When Zr4InAlN2 (zirconium indium aluminum nitride) in P-6m2 is calculated with PET-OMAD-S (machine-learned potential), the volume per atom is 16.5 A^3/atom.
We ran GGA-PBEsol on Sc3InAl2N6 (scandium indium aluminum nitride) in Cm ((001) in-plane biaxial strain of +1.5%, no out-of-plane cell relaxation) and found that its theoretical lowest direct band-gap energy E_dir is 1.181 eV.
When SnC7 (tin carbide) in P-43m is calculated with DFT-LDA (remark: doubtful), the effective mass of electrons is 0.48 mₑ.
We ran GGA-PBEsol on zirconium orthogermanate in R-3m and found that its volume per atom is 10.0 A^3/atom. When ZrGeO4 (I41/a) is measured, the volume is 10.41 Å³/atom (diffraction).
When K4CdP2 (potassium cadmium phosphide) in R-3m is calculated with GGA-PBEsol, the enthalpy of formation is -0.33 eV per atom.
When Mg2HfSnO6 (magnesium hafnium tin oxide) in I4/m is calculated with MACE-MPA-0 (machine-learned potential) (remark: without LO-TO splitting), the highest optical phonon frequency at Γ is 883 cm^-1.
We ran Stillinger-Weber (force field) on cadmium(II) telluride (uniaxial strain ε = +1.2% along [001]) and found that its energy relative to the unstrained structure is 0.498 meV per atom and its σ_uniaxial (tensile > 0) is 0.389 GPa.
We ran GGA-PBE on AlBN2 in Cm (-1.6% biaxial strain in the (100) plane) and found that its theoretical band gap Eg is 3.02 eV.